First-principles data

crystal  space group  measured  theory  remark  result
Sr3Al10Si2  I4/mmm  -  r2SCAN  -  mean surface energy of the equilibrium shape 0.73 J/m²; flatness of the equilibrium shape 1.14; elongation of the equilibrium shape 1; sphericity of the equilibrium shape 0.94; formation energy of a 5 nm particle -0.130 eV per atom
Bi2MgO4  #166  -  r2SCAN+rVV10  -  shear modulus 24 GPa; Young's modulus 64 GPa
In3Al3SiS8  #16  -  r2SCAN+rVV10  -  magnetic moment 0.00 μB/atom
MgTi3C2N2  #123  -  r2SCAN  -  formation energy -1.17 eV/atom
SrSeO4  #230  -  PBEsol  -  shear modulus 20 GPa; Young's modulus 53 GPa
Cu3Be2Ga3Te8  #81  -  r2SCAN+rVV10  -  density 5.80 g/cm³; energy above competing phases 14 meV/atom; cohesive energy 3.42 eV/atom
RbBaBiTeO6  #216  -  r2SCAN+rVV10  -  magnetic moment 0.00 μB/atom
KNaBa3Al6O12  #166  -  r2SCAN  -  density 3.03 g/cm³; cohesive energy 5.77 eV/atom
Y3SiO5N  #36  -  r2SCAN  -  volume 13.0 Å³/atom
Cs2PbHf2O6  #4  -  r2SCAN  -  density 7.40 g/cm³; energy above competing phases 63 meV/atom; cohesive energy 5.76 eV/atom
Mg3V9O16  P-4m2  -  r2SCAN  -  bulk modulus 183 GPa
Mg2Rh3Sb2  #160  -  r2SCAN+rVV10  -  shear modulus 70 GPa; Young's modulus 180 GPa
CaCd11Zn11BeO24  #1  -  B3LYP  -  volume 14.1 Å³/atom
In13CmSe21  P1  -  r2SCAN+rVV10  the magnetic order is undecided  largest atomic moment 6.72 μB; magnetisation 0.09 T; lead of parallel spins over the best other order 0.0 meV per magnetic atom
CaLu2ZrSeS5  #8  -  DD-r2SCANH with spin-orbit coupling  -  computed band gap 2.63 eV
BiBO3  #167  BiBO3 (P21/c): volume 13.07 Å³/atom (diffraction)  r2SCAN  -  volume 13.0 Å³/atom